Calculations on Ta at the vanadium position (Ta_V) (site 1 of 2) in V2Nb2SrO11 (Cm, No. 8) (1 out of 4) with HISS yield a calculated widest band gap in the vicinity of the Fermi level of 4.583 eV and a calculated gap between the highest occupied and lowest unoccupied levels of 4.583 eV. Measurements on undoped V2Nb2SrO11 (Cm) find a band gap of 2.01 eV (powder, UV-vis diffuse reflectance). With hybrid DFT (HSE06), we obtain for a neutral Mg vacancy (V_Mg) in ordered Mg0.25Cd0.5Zn0.25Te (Pmm2, No. 25) (simulation box of 32 atoms) a calculated widest band gap in the vicinity of the Fermi level of 1.630 eV, a total magnetization of the cell of 2 Bohr magnetons and a largest local spin magnetic moment μ_spin of 0.223 Bohr magnetons. With hybrid DFT (HSE06), we obtain for Pd8Cr (I4/mmm, No. 139) (remark: not the ground state) a net magnetic moment μ of 0.20 Bohr magnetons per atom. Calculations on a neutral Zn vacancy (V_Zn) (site 3 of 3) in InZn3ScO6 (R3m, No. 160) (supercell size: 33 atoms, reference: pure elements) with SOGGA (remark: doubtful: it includes the strain energy of another functional's geometry) yield a formation energy of 4.85 eV. With optB88-vdW, we obtain for a freestanding sheet of Sc2SbAsSTe5 (remark: doubtful) an electron affinity χ of 4.71 eV. With DFT (PBEsol), we obtain for Pd2Nb(110) surface (I4/mmm, No. 139) (7.1 Å thick layer) a workfunction of 4.71 eV. With DFT (r2SCAN), we obtain for the (100) surface of YIrSi3 (I4mm) (4.2 Å film) a workfunction of 4.45 eV. Calculations on BiGaPt2Hf2(110) surface (I-42d, No. 122) (8.9 Å thick layer) with MS1 yield a workfunction of 4.06 eV. With rVV10, we obtain for a freestanding sheet of SnZrS4 (Cm, No. 8) (thickness of 2 layers) a calculated band gap Eg of 0.25 eV. With DFT-LDA, we obtain for Bi at the Te position (Bi_Te) in a sheet of Te2As2Se (1 out of 24) (remark: doubtful) a workfunction of 5.21 eV. With DFT-LDA, we obtain for rubidium calcium fluoride (RbCaF3) (P4/mbm, No. 127) an effective mass of electrons of 0.49 m₀. With SevenNet-0 (machine-learned potential), we obtain for Li at the Ni position (Li_Ni) in gamma′-trinickel aluminide (Pm-3m, No. 221) (1 out of 24) a substitution energy E_sub of 0.01 eV. With OFR2, we obtain for In3PtBa (I4mm, No. 107) a density of states within about 0.2 eV of the Fermi energy of 0.502 states/eV per atom. Calculations on Cd3HgSeS3 (Amm2) with PET-OMat-S (machine-learned potential) yield a volume of 27.3 Å^3/atom. With DFT (r2SCAN), we obtain for a neutral Ni vacancy (V_Ni) in InZnNiTi (F-43m, No. 216) (simulation box of 32 atoms) a mean outward relaxation of the nearest neighbours around the defect of -0.031 angstrom and a greatest distance moved by any host atom of 0.056 angstrom. Calculations on VMo2WS8 (P-6m2, No. 187) with r²SCAN+rVV10 yield a density of states within about 0.4 eV of the Fermi energy of 0.100 states/eV per atom, a spin polarisation in the vicinity of the Fermi level of -49.96 % and a largest local spin magnetic moment μ_spin of 0.950 Bohr magnetons. With DFT (PBEsol), we obtain for Ir2MnHf(110) surface (Fm-3m, No. 225) (8.9 Å thick layer) a density of states within about 0.2 eV of the Fermi energy of 0.642 states/eV per atom, a spin polarisation in the vicinity of the Fermi level of 27.03 % and a largest local spin magnetic moment μ_spin of 3.769 Bohr magnetons. With r²SCAN+SOC, we obtain for a neutral Pt vacancy (V_Pt) (next to 4 Pt and 4 Zn) in Zn5Pt5La2 (Pmmm, No. 47) (simulation box of 24 atoms) a density of states within about 0.4 eV of the Fermi energy of 0.435 states/eV per atom. Calculations on Pt5Rh2Mo2(001) surface (C2/m, No. 12) (15.6 Å thick layer) with HSE12s (remark: doubtful: it includes the strain energy of another functional's geometry) yield a γ_surf of 3.12 J/m^2. Calculations on monoclinic lanthanum tantalate with RS-DDH yield a calculated widest band gap in the vicinity of the Fermi level of 5.501 eV and a calculated gap between the highest occupied and lowest unoccupied levels of 5.501 eV. Calculations on Ga2FeY8(100) surface (C2/m, No. 12) (8.5 Å thick layer) with hybrid DFT (HSE06) yield a density of states within about 0.2 eV of the Fermi energy of 0.370 states/eV per atom. Calculations on Ti substituting for Ta in TaRhNiZn (I-4m2) (1 in 8) with DFT (r2SCAN) yield a cell parameter a of 3.877 angstrom, a c-axis length of 7.241 angstrom, a mean dopant–neighbour distance over the 12 closest atoms of 2.673 angstrom and a per-atom volume change ΔV/V0 of -0.487 %. Calculations on InNiPtHf(110) surface (F-43m, No. 216) (11.3 Å thick layer) with MS-PBEl (remark: doubtful: it includes the strain energy of another functional's geometry) yield a γ_surf of 1.45 J/m^2. With DFT-LDA, we obtain for a neutral Cu vacancy (site 5 of 7) in Cu14ZnSn (Amm2) (48-atom cell) a density of states within about 0.4 eV of the Fermi energy of 0.289 states/eV per atom. Calculations on ordered BaSe0.5Te0.5(110) surface (P4/mmm, No. 123) (16.9 Å thick layer) with DFT (PBEsol) yield a γ_surf of 0.28 J/m^2. Calculations on Ta at the Ti position (Ta_Ti) (site 3 of 3) in layered lithium trititanate (1 out of 12) with SOGGA (remark: doubtful) yield a total magnetization of the cell of 0.331 Bohr magnetons and a largest local spin magnetic moment μ_spin of 0.075 Bohr magnetons. Calculations on K at the Sr position (K_Sr) in SnGa4Pt3Sr2 (P-4m2, No. 115) (1 out of 8) with PET-OMat-S (machine-learned potential) yield a substitution energy E_sub of 1.64 eV. Calculations on a (101)-oriented slab of Mn2WTa3 (slab thickness ca. 12 Å, Miller indices {310} in the underlying cubic lattice, Cr substitution at the outermost Mn positions) with DFT (PBEsol) yield a net magnetic moment μ of 0.17 Bohr magnetons per atom. With DFT (r2SCAN), we obtain for Te at the S position (Te_S) (site 4 of 4) in a sheet of ordered Hf0.75Ti0.25SSe (1 out of 12) an E_vac − E_VBM of 6.00 eV. With PET-OMAD-S (machine-learned potential), we obtain for AlInTe3 (Cc, No. 9) a volume of 32.9 Å^3/atom. With DFT (r2SCAN), we obtain for W3TaGeSi7 (P4mm, No. 99) a cell parameter a of 4.580 angstrom and a c-axis length of 7.934 angstrom. Calculations on a freestanding sheet of Pt3SnS2Se6 (Pm, No. 6) (thickness of 2 layers) with HSE06+D3 (remark: doubtful) yield an E_vac − E_VBM of 6.19 eV.